Calculated properties

Mo2ReSSe5 (Cm) by HSE06+D3(BJ) -> calculated E_gap 0.00 eV
Ni5Si (10-10) surface (P-62m), film 7.3 angstroms in thickness by DFT-PBEsol -> calculated E_gap 0.00 eV
TiCrCl6, nanosheet by PBEsol+SOC (remark: doubtful: the gap is so narrow that the bands may be crossed or inverted) -> calculated E_gap 0.08 eV
Fe4Pd5 (I4/mmm), (100) surface, 8.0 Å film by HSE12 -> calculated E_gap 0.00 eV
PbN3Br (Pnma), (010) surface, 8.4 Å film by r²SCAN+rVV10 -> calculated E_gap 3.15 eV
Ni2As (111) surface (Fm-3m), film 12.5 angstroms in thickness by BLYP -> calculated E_gap 0.00 eV
La4YCu5 (110) surface (P4/mmm), film 7.5 angstroms in thickness by DFT (r2SCAN) -> calculated E_gap 0.00 eV
Fe3As (10-10) surface (P63/mmc), film 4.3 angstroms in thickness by HSE03 -> calculated E_gap 0.00 eV
Zn4Al3 (P63/m), (0001) surface, 6.9 Å film by HSEsol -> calculated E_gap 0.00 eV
Bi2Se2Te (R3m), nanosheet, 2-layer-thick film by HSE06+D3 -> calculated E_gap 0.87 eV; vs expt.: bulk Bi2Se2Te (alloy, R-3m): band gap = 0.25 eV (ARPES at 10-80 K)
Ti4Ru (11-20) surface (R-3m), film 6.6 angstroms in thickness by vdW-DF -> calculated E_gap 0.00 eV
Ga2V2O7 (C2/m), (010) surface, 8.5 Å film by hybrid DFT (HSE06) -> calculated E_gap 2.06 eV
Ag2CdSnTe4 (Fmm2) by TPSSh -> calculated E_gap 0.48 eV
InGa2AlAs4 (C2) by hybrid DFT (HSE06) -> calculated E_gap 1.39 eV
MgV5Ru6 (Immm) by HSE12s -> calculated E_gap 0.00 eV
CrB, (100) film, about 9 Å thick, with W for the outermost Cr by hybrid DFT (HSE06) -> calculated E_gap 0.00 eV
CsKCdPbO4 (P2/m) by hybrid DFT (HSE06) -> calculated E_gap 2.02 eV
Ca5Mg4Y (110) surface (P4/mmm), film 8.2 angstroms in thickness by HSEsol -> calculated E_gap 0.00 eV
MgHfPtPd (F-43m) by HISS -> calculated E_gap 0.00 eV
Sc2ZrPd (110) surface (P4/mmm), film 7.0 angstroms in thickness by r²SCAN+SOC -> calculated E_gap 0.00 eV
CaPdPtGe2 (100) surface (I-4m2), film 6.4 angstroms in thickness by HSE12s+SOC -> calculated E_gap 0.00 eV
CsTl2NbTe4 (I-42m) by HISS -> calculated E_gap 2.47 eV
Sn2ZnO3 (Pmn21), nanosheet, 1-layer-thick film by HSE06+D3(BJ) -> calculated E_gap 3.01 eV
SnPbGeBr6 (P312) by hybrid DFT (HSE06) -> calculated E_gap 2.73 eV
HfNi8 (110) surface (I4/mmm), film 10.7 angstroms in thickness by hybrid DFT (HSE06) -> calculated E_gap 0.00 eV
ScCuOS (11-20) surface (R-3m), film 7.2 angstroms in thickness by hybrid DFT (HSE06) -> calculated E_gap 2.23 eV
BaPt (P63/mmc), (11-20) surface, 7.5 Å film by hybrid DFT (HSE06) -> calculated E_gap 0.00 eV
L21 ScNi2Al (110) surface, film 4.2 angstroms in thickness by r²SCAN+rVV10 -> calculated E_gap 0.00 eV
Ba3Ag2Sn2, (001) surface slab, slab thickness of about 8 Å, indexed in the ordered cell, Sn atoms nearest the surface replaced with Pb by rev-vdW-DF2 -> calculated E_gap 0.00 eV
HfCu2Al (10-10) surface (P63/mmc), film 3.6 angstroms in thickness by HSE03 -> calculated E_gap 0.00 eV
Mg2B (11-20) surface (P-3m1), film 9.4 angstroms in thickness by DFT-PBEsol -> calculated E_gap 0.00 eV
HgZnSeTe (11-20) surface (P3m1), film 10.7 angstroms in thickness by hybrid DFT (HSE06) -> calculated E_gap 1.47 eV